First-principles data

compound	space group	case	functional	remark	result	experiment
LuCoScSbI2	R3m, #160	-	r2SCAN+rVV10	-	density 6.46 g/cm³; energy above competing phases 90 meV/atom; cohesive energy 4.25 eV/atom	-
Li2Ni2Ga3	R3m, #160	-	DFT-r2SCAN	-	shear modulus 39 GPa; Young's modulus 103 GPa	-
BiAl40N39	Cm, #8	-	DFT-HSE06	-	calculated band gap with spin-orbit coupling 2.96 eV	-
ZnGe2P2	I41/amd	-	DFT-r2SCAN	-	shear modulus 52 GPa; Young's modulus 128 GPa	-
2H-CuInO2	P63/mmc	-	DFT-HSE06	-	volume 14 Å³ per atom	CuInO2 (R-3m): volume = 13.60 Å³/atom (diffraction)
PdZr2S4	C2/m, #12	-	DFT-r2SCAN	-	volume 21 Å³ per atom	-
ScCu4Al	F-43m, #216	-	DFT (LDA)	-	magnetic moment 0.0 μB per atom	-
Tl2TiO5	Pnma, #62	-	DFT-HSE06	-	calculated band gap 1.9 eV	-
ZnGe2F6	Pmn2_1, #31	-	r2SCAN+rVV10	-	magnetic moment 0.0 μB per atom	-
Ac2Mo3O12	C2/c, #15	(010) facet	DFT-r2SCAN	-	ionization energy 7.9 eV	-
Rb3W2O8	C2/m, #12	-	DFT-HSE06	the magnetic order is undecided	magnetic moment 0.1 μB per atom	-
RbCu3Se2	P-3m1, #164	-	DFT-r2SCAN	-	density 4.42 g/cm³; energy above competing phases 32 meV/atom; cohesive energy 3.42 eV/atom	-
Al2SnSe2S2	C2/c	-	DFT-PBEsol	-	formation energy -0.8 eV per atom	-
ScHfGe	P4/nmm, #129	-	DFT-r2SCAN	-	density 8.01 g/cm³; energy above competing phases 79 meV/atom; cohesive energy 5.45 eV/atom; states at Fermi level 0.55 per eV per atom	-
rock-salt SrPo	-	-	DFT-HSE06	-	formation energy -1.7 eV per atom	-
Zn3BeTe4	P3m1	(10-10) surface	r2SCAN+rVV10	-	surface energy 0.4 J/m²	-